PrNi5 in #191; PBE+D3 (remark: 4f moments left out); spin moment per Ni atom 0.37 μB
Heusler Ni2TiGa in Fm-3m; BLYP; spin moment per Ni atom 0.00 μB; spin moment per Ti atom 0.00 μB
NiO in Fm-3m; RPBE; spin moment per Ni atom 1.41 μB [measured: ordered moment = 1.9 μB (for Ni)]
1T-NiTe2 in P-3m1; HSE06+D3 (remark: D3 may have made this false); spin moment per Ni atom 0.59 μB
cubic NiSe2; DFT-PBE; spin moment per Ni atom 0.00 μB
CaCu5-type LaNi5; optB88-vdW; spin moment per Ni atom 0.35 μB
millerite (NiS) in R3m; optB86b-vdW; spin moment per Ni atom 0.00 μB [measured: NiS (P63/mmc): ordered moment = 1.5 μB (for Ni, just below the first-order magnetic transition)]
Ni2TiAl in #225; AM05; spin moment per Ni atom 0.00 μB
CdCl2-type NiCl2; PBE0; spin moment per Ni atom 1.68 μB [measured: ordered moment = 2.11 μB (CdCl2 type, for Ni)]
pyrite-type NiS2; rev-vdW-DF2; spin moment per Ni atom 0.51 μB [measured: ordered moment = 1.17 μB (for Ni, 4.2 K, neutron powder diffraction)]
Ni2Mo3O8 in #186; rVV10; spin moment per Ni atom 1.51 μB [measured: ordered moment = 1.47 μB (hexagonal, polar honeycomb M2Mo3O8 type, single crystal, for Ni, 2 K, single-crystal neutron diffraction)]
Ni2TiIn in #225; DFT-PBE; spin moment per Ni atom 0.00 μB; spin moment per Ti atom 0.00 μB